Computed values

* MgYCuGa (F-43m, cubic): PET-MAD-S 1.6 (machine-learned potential) (remark: without LO-TO splitting) highest zone-center phonon frequency 223 cm-1
* NaLuO2 (P63/mmc, hexagonal), at 4 GPa: optB86b-vdW calculated band gap 3.8 eV
* InAlBP3 (Cm, monoclinic), +1.2% uniaxial strain along [010]: DD-PBE0 calculated band gap 1.1 eV
* YLu3O8 (Cm): MACE-MPA-0 (machine-learned potential) transverse speed of sound in a polycrystal 2.792 km/s, elastic Debye temperature 401.7 K
* Re3Ga (Fm-3m), on the lattice of Mn3Ga: DFT (r2SCAN) calculated band gap 0.0 eV
* SiSn (I213): DFT-PBEsol volume 23 Å³/atom
* SrC2-II: SCAN calculated band gap 2.5 eV
* ordered Sn0.25Si0.75 (R-3m, rhombohedral): DFT (r2SCAN) (remark: without LO-TO splitting) highest zone-center phonon frequency 489 cm-1
* GeTe (P3m1): r²SCAN+rVV10 volume 31 Å³/atom; vs experiment: GeTe (Fm-3m): volume = 27.27 Å³/atom (diffraction)
* NiFeSe2 (P-4m2): LDA+SOC (remark: not the ground state) density of states within about 0.2 eV of the Fermi level 0.958 states/eV per atom, largest spin moment on one atom 1.314 μB, largest orbital moment on one atom, in size 0.028 μB
* TiNiP (P63/mmc, hexagonal): SCAN density of states within about 0.2 eV of the Fermi level 0.623 states/eV per atom
* Sr2Pb (Fm-3m, cubic): WC mean electron effective mass 0.10 m_e
* CdHg3STe3 (R3m, rhombohedral): PET-MAD-S 1.6 (machine-learned potential) formation energy -0.3 eV/atom
* AgInP2Se5S (P1, triclinic): SevenNet-0+D3(BJ) (machine-learned potential) (remark: without LO-TO splitting) highest zone-center phonon frequency 480 cm-1
* MgHg2ZnSe4 (P-42m, tetragonal): HSEsol volume 26 Å³/atom
* BeHg4S4Se (R3m, rhombohedral): DFT-PBEsol (remark: doubtful: differences from other cells or methods may come from unequal k-meshes, smearings or other settings; without LO-TO splitting) highest zone-center phonon frequency 587 cm-1
* YPdGa2 (R-3m, rhombohedral): vdW-DF3-opt1 formation energy -0.7 eV/atom
* BaPt4Ga (F-43m, cubic): DFT (r2SCAN) (remark: without LO-TO splitting) highest zone-center phonon frequency 202 cm-1
* BeZn4SSe4 (R3m, rhombohedral): DFT (r2SCAN) formation energy -0.9 eV/atom
* BaIr2Cu (R3m, rhombohedral): hybrid DFT (HSE06) density of states within about 0.2 eV of the Fermi level 0.741 states/eV per atom, mean Fermi velocity 3.202 10⁵ m/s
* SrCd2O3 (Immm, orthorhombic): DFT (r2SCAN) density 6.681 g/cm³, mean distance to the nearest neighbour 2.285 Å, lattice constant a 3.397 Å, lattice constant b 4.573 Å, lattice constant c 11.53 Å, mean distance from the Cd site to its 5 nearest neighbours 2.267 Å
* Sc4HfRu (P4/mmm): r²SCAN+rVV10 density of states within about 0.2 eV of the Fermi level 0.916 states/eV per atom
* Co3PtSi4 (R3, rhombohedral): PET-OMat-S (machine-learned potential) bulk modulus 207 GPa
* ZnTa2O6 (P42/mnm): HSEsol calculated smallest direct gap 4.360 eV; vs experiment: ZnTa2O6 (Pbcn): band gap = 4.36 eV